DFT (r2SCAN) gives a 2D sheet of PbIn2Te4 (remark: doubtful: the gap is so narrow that the bands may be crossed or inverted) a calculated E_g of 0.11 eV.

DFT (r2SCAN) gives wurtzite GaN (space group P63mc) a mean atomic volume of 11.4 Å³ per atom. In the lab, it shows a volume of 11.52 Å³/atom (diffraction).